DFT results

Y4Hf3 (I4/mmm) (+3% (001) biaxial strain) was studied in DFT (PBEsol), where its energy relative to the unstrained structure equals 9.596 meV atom⁻¹ and its half-trace of the in-plane stress tensor (compression negative) equals 1.978 GPa.

Mg3Hg4Se7 (R3m) was studied in hybrid DFT (HSE06), where its theoretical VBM–CBM gap equals 0.51 eV.

C2N2S (Cmce) was studied in r2SCAN+D4, where its mh* (harmonic average over directions) equals 2.011 m₀.

Within DFT (PBEsol), cesium silver bismuth chloride double perovskite (remark: without LO-TO splitting) is found to have a highest-frequency Γ mode without LO–TO splitting of 273 1/cm. When it is measured, the highest zone-centre phonon is 282 cm⁻¹ (powder, Raman).